DFT results

hybrid DFT (HSE06) gives N substituting for O (4-fold site) in Ba2LaSbO6 (space group C2/m) (1 in 24) a computed largest gap near EF of 2.610 eV, a computed HOMO-LUMO gap of 2.441 eV, a M_tot per cell of 1 Bohr magnetons and a largest local spin magnetic moment μ_spin of 0.710 Bohr magnetons. As measured, Ca3N2 (α, anti-bixbyite, Ia-3) has a band gap of 1.55 eV. hybrid DFT (HSE06) predicts that calcium nitride (Ca₃N₂) (space group C2/m) has a computed largest gap near EF of 2.381 eV and a computed HOMO-LUMO gap of 2.381 eV. r²SCAN+D3(BJ) gives an iron-for-technetium substitution (Fe_Tc) in technetium trichloride (TcCl₃) (space group R3̄m) (1 in every 6 substituted) (remark: doubtful: the cells may be in different spin or electronic states, so their differences needn't come from the stated change) a computed largest gap near EF of 0.342 eV and a computed HOMO-LUMO gap of 0.342 eV. In experiments on SnB2O3F2 (P31m), the band gap is 5.1 eV (powder, UV-vis reflectance). rVV10 predicts that SnB₂O₃F₂ (space group P31m) has a computed largest gap near EF of 4.460 eV and a computed HOMO-LUMO gap of 4.460 eV. hybrid DFT (HSE06) gives a sulfur-for-selenium substitution (S_Se) (3-fold site) in a sheet of Bi₂Se₂Te (S doping level: 7.14%) a computed largest gap near EF of 1.401 eV and a computed HOMO-LUMO gap of 1.401 eV. When SnGe7 (alloy, Fd-3m) is measured, the band gap is 0.46 eV (film, 295 K, photoluminescence peak). CAM-B3LYP gives SnGe₇ (space group P4̄m2) a computed largest gap near EF of 2.299 eV and a computed HOMO-LUMO gap of 2.299 eV. DD-r²SCANH predicts that ZnMgSSe (space group Cm) has a computed largest gap near EF of 3.766 eV and a computed HOMO-LUMO gap of 3.766 eV. rVV10 gives ZrHf₃S₂Se₆ (space group P3m1) a computed largest gap near EF of 0.321 eV and a computed HOMO-LUMO gap of 0.321 eV.